Crystal & Space group & Case & Method & Modulus of elasticity in shear [GPa] & Tensile modulus [GPa] & expt. \\
\hline
orthorhombic Ti$_2$Sb & Cmce & - & DFT-PBE & 39 & 104 & - \\
cubic RbCuBr$_3$ & Pm-3m & - & r2SCAN+rVV10 & 18 & 48 & - \\
LaRu3Si2 & P6/mmm & - & DFT-r2SCAN & 109 & 273 & - \\
orthorhombic YHfHgGa$_2$ & Pmc2$_1$ & without spin polarization & DFT-r2SCAN & 47.7 & 122 & - \\
hexagonal ScNiGa & P6$_3$/mmc & - & DFT-r2SCAN & 56 & 144 & - \\
YNi3Cu2 & P6/mmm & - & DFT-r2SCAN & 67.5 & 176 & - \\
2H delafossite AuAlO$_2$ & - & - & r2SCAN+rVV10 & 78 & 206 & - \\
hexagonal YIr$_3$B$_2$ & P6/mmm & - & DFT-r2SCAN & 134 & 344 & - \\
AgOsO3 & R-3c & - & DFT-r2SCAN & 81 & 217 & - \\
C15 ZrV2 & Fd-3m & - & DFT-PBE & 8 & 24 & Young's modulus 54.5 GPa (resonant ultrasound spectroscopy) \\
2H-LiTaS$_2$ & - & - & DFT-r2SCAN & 61.3 & 150 & - \\
Y2Pd3Te3 & Cc & - & r2SCAN+rVV10 & 31 & 81 & - \\
cubic europium monoxide & Fm-3m & - & DFT-r2SCAN & 66 & 163 & - \\
Re3PS3 & P-1 & - & DFT-r2SCAN & 44 & 107 & - \\
orthorhombic PbB$_2$O$_3$F$_2$ & Pmn2$_1$ & - & r2SCAN+rVV10 & 67.6 & 161 & - \\
hexagonal NaCaBi & P6$_3$/mmc & - & r2SCAN+rVV10 & 16 & 42 & - \\